First-principles data

| Formula | Symmetry | Case | expt. | Theory | Remark | Atomic volume [A^3/atom] |
|---|---|---|---|---|---|---|
| ordered Ge0.25Si0.75 | Cmcm | - | - | PET-OMat-S (machine-learned potential) | - | 21 |
| BaAgIBr2 | C2/m | - | - | r2SCAN+D4 | - | 36 |
| GaVO4 | I-4 | - | - | PET-OMAD-S (machine-learned potential) | - | 20 |
| rhombohedral BaTiO3 | - | biaxial ε_∥ = +1.6%, (0001) plane | unstrained BaTiO3 (R3m): volume = 12.83 Å³/atom (diffraction) | rigid-ion Morse (force field) | doubtful | 13 |
| rock-salt CsF | Fm-3m | +1.5% biaxial strain in the (001) plane | unstrained CsF (Fm-3m): volume = 27.11 Å³/atom (diffraction) | r2SCAN meta-GGA | - | 28 |
| MgZn5O6 | P-3m1 | at 6 GPa | - | HSEsol | - | 9 |
| ordered Cd0.2Zn0.8O | I-4m2 | - | - | r2SCAN0 | - | 12 |
| TiIr | Pmma | - | TiIr (P4/mmm): volume = 14.74 Å³/atom (diffraction) | r2SCAN meta-GGA | - | 15 |
| ordered In0.8Al0.2P | Imm2 | - | - | PET-OMAD-S (machine-learned potential) | - | 24 |
| MnZn2CoSe4 | P-42m | - | - | r2SCAN meta-GGA | doubtful: the cells may be in different spin or electronic states, so their differences needn't come from the stated change | 23 |
| ordered AlP0.6As0.4 | Cm | at 2 GPa | - | GFN1-xTB (tight binding) | - | 21 |
| MgZn6Se5Te2 | R3m | - | - | r2SCAN meta-GGA | - | 25 |
| Ga3GeCN3 | Pm | at 3 GPa | - | BEEF-vdW | - | 12 |
| Ca2LuS3 | P-3m1 | - | - | optB88-vdW | - | 22 |
| Ta3Ru | P4/mmm | - | - | DFT (PBEsol) | - | 17 |
| In2Al2P3As | P-4m2 | - | - | PET-MAD-S 1.6 (machine-learned potential) | - | 24 |
| LaAl4AgS8 | R3m | - | - | HSE06 hybrid DFT | - | 20 |
| ordered In0.25Al0.75Sb | Pmm2 | - | - | rev-vdW-DF2 | - | 31 |
| Se2S | C2 | -0.5% biaxial strain in the (010) plane | - | rVV10 | doubtful: it relaxed to a cell whose proportions differ from the given one's by over 8% | 26 |
| brookite TiO2 | Pbca | - | volume = 10.72 Å³/atom (diffraction) | DFT (PBEsol) | - | 11 |
| AgCu2AsO4 | I-42m | - | - | DFT (PBEsol) | - | 12 |
| KRbNaInF6 | F-43m | - | - | DFT (PBEsol) | - | 16 |
| K2Bi2O2SSe | P4mm | - | - | rVV10 | - | 22 |
| AgCu2Al3 | P-3m1 | - | - | HSE06 hybrid DFT | - | 14 |
| HfSnS4 | P-3m1 | biaxial ε_∥ = +1%, (0001) plane | - | DFT-LDA | - | 22 |
| magnesite (MgCO3) | R-3c | uniaxial [1-100] strain of -4.5% | unstrained MgCO3 (R-3c): volume = 9.32 Å³/atom (diffraction) | r2SCAN meta-GGA | - | 9 |
| Sc4SiGeS2 | I-4m2 | - | - | SCAN+rVV10 | - | 19 |
| BaSbAsBi | Cm | - | - | CAM-B3LYP | - | 36 |
| TiZr2Si2 | P4/mbm | - | - | r2SCAN-L | - | 18 |
| LaScZn2 | Fm-3m | - | - | DFT (PBEsol) | - | 22 |
| Cu2ScAlSe4 | I-42m | - | - | Hartree-Fock | - | 26 |
| BeZnGe2P2As2 | P1 | - | - | r2SCAN meta-GGA | - | 20 |